crystal; space group; system; theory; remark; result; observed
Cd4As2I3; Pa-3; -; HSEsol; -; formation energy from the elements -0.43 eV atom⁻¹; -
rhombohedral Ag5IO6; R-3c; -; BEEF-vdW; -; volume per atom 14.6 Å3/atom; volume = 13.63 Å³/atom (diffraction)
triclinic Fe2B2O5; P-1; -; vdW-DF-cx; in its own antiferromagnetic order; magnetic moment 0.00 Bohr magnetons per atom; -
dwornikite (NiSO4·H2O); -; -; revPBE; -; bulk modulus B 53 GPa; bulk modulus = 60 GPa (monoclinic kieserite type (alpha), high-pressure crystallography)
schafarzikite (FeSb2O4); -; -; vdW-DF3-opt2; -; volume per atom 15.2 Å3/atom; volume = 15.58 Å³/atom (diffraction)
orthorhombic EuLiPSe4; Ama2; -; vdW-DF2; -; volume per atom 28.3 Å3/atom; -
zinc-blende AlAs; F-43m; -; PBE+D3; -; TO phonon wavenumber at the Brillouin zone centre 359 1/cm; zone-centre TO phonon = 363 cm⁻¹ (zincblende, 300 K)
Pd2MnSn; Fm-3m; -; optB88-vdW; -; cell parameter a 6.416 Å; a = 6.38 Å (L21, 298 K)
stibnite Sb2S3; Pnma; -; PET-OMat, harmonic, on a structure that the potential relaxed and DFT didn't; without LO-TO splitting; highest phonon wavenumber at q = 0 (without LO–TO splitting) 331 1/cm; -
cubic Mn4Be3Si3O12S; P-43n; -; r2SCAN0; -; formation energy from the elements -2.75 eV atom⁻¹; -
cubic V4GaS8; -; -; MS2; -; spin moment at the V site 1.50 μB; V4GaS8 (rhombohedral lacunar spinel, R3m): ordered moment = 0.22 μB (for V, 1.5 K, powder neutron diffraction)
Ni2VGa; Fm-3m; -; DFT-r2SCAN; -; cell parameter a 5.752 Å; a = 5.806 Å (diffraction)
monoclinic CuP2; P21/c; -; revTPSS; -; formation energy from the elements -0.05 eV atom⁻¹; formation enthalpy = -29 kcal/mol (298 K)
penroseite (NiSe2); -; -; r2SCAN+D4; -; cell parameter a 6.002 Å; a = 5.951 Å (pyrite)
sillenite-type Bi12GeO20; -; -; r2SCANh; -; theoretical E_g 3.65 eV; band gap = 3.2 eV
hcp Zn; -; -; BLYP; "it relaxed far from the starting structure; the same as without the splitting, since it has no polar mode"; NAC-corrected ω_max at Γ 69.0 1/cm; -
tetragonal Hf3Si2; P4/mbm; -; DFT-HSE06; -; volume per atom 17.9 Å3/atom; -
corundum-type Ta2Mg4O9; -; on the r2SCAN structure; B3LYP; -; theoretical minimum direct band gap 6.28 eV; -
cubic RuSe2; -; on the r2SCAN structure; B3LYP; -; theoretical E_g 1.67 eV; band gap = 0.9 eV
W10O29; P2/m; -; PBE0; -; "cell parameter a 12.022 Å; unit-cell edge length b 3.763 Å; unit cell dimension c 23.672 Å; angle β between lattice vectors a and c 94.18 deg"; a = 12.08, b = 3.782, c = 23.62 Å (polycrystal, powder X-ray diffraction, on the paper's own axes)
hexagonal perovskite Nb4Ba5O15; -; -; AM05; -; "cell parameter a 5.778 Å; unit cell dimension c 11.775 Å"; a = 5.79, c = 11.794 Å (powder XRD)
B2 TlBr; -; -; r2SCAN+rVV10; -; "stiffness matrix element C33 46.2 GPa; stiffness matrix element C44 11.5 GPa; stiffness matrix element C66 11.5 GPa"; C44 = 7.56 GPa (cubic, single crystal, 293 K)
monoclinic Sn2P2Se6; P21/c; -; HSE06+D3; -; formation energy from the elements -0.30 eV atom⁻¹; -
perovskite MgNaF3; Pnma; -; r2SCANh; -; volume per atom 11.0 Å3/atom; volume = 11.15 Å³/atom (25 K, diffraction)
LuNi2B2C; I4/mmm; -; DFT-PBEsol; -; "compressional wave velocity v_p 5.97 km/s; transverse acoustic velocity 3.00 km/s; Debye temperature (Θ_D) 455 K"; Debye temperature = 360 K (calorimetric, specific heat)
perovskite NiKF3; Pm-3m; -; LAK; -; cell parameter a 4.020 Å; a = 4.01 Å
rock-salt CaSe; Fm-3m; on the r2SCAN+rVV10 structure; r2SCAN0; -; theoretical minimum direct band gap 5.02 eV; smallest direct gap = 4.9 eV (NaCl type, single crystal, 2 K, direct gap at X point)
zinc-blende BP; -; -; BLYP; of the electrons alone, at long wavelengths; "refractive index n 2.97; birefringence 0.000"; refractive index = 3.26 (at 514.5 nm, 298 K, Brewster angle)
monoclinic InSb2S4Cl; C2/m; -; BLYP; it relaxed far from the starting structure; formation energy from the elements -0.45 eV atom⁻¹; -
rock-salt LaTe; Fm-3m; -; r2SCAN0; -; volume per atom 33.9 Å3/atom; volume = 33.11 Å³/atom (diffraction)
Heusler GaFeCo2; -; -; RPBE; -; volume per atom 12.0 Å3/atom; volume = 11.80 Å³/atom (diffraction)
B33 PtHf; -; -; DFT-PBE; -; "cell parameter a 3.399 Å; unit-cell edge length b 10.363 Å; unit cell dimension c 4.313 Å"; -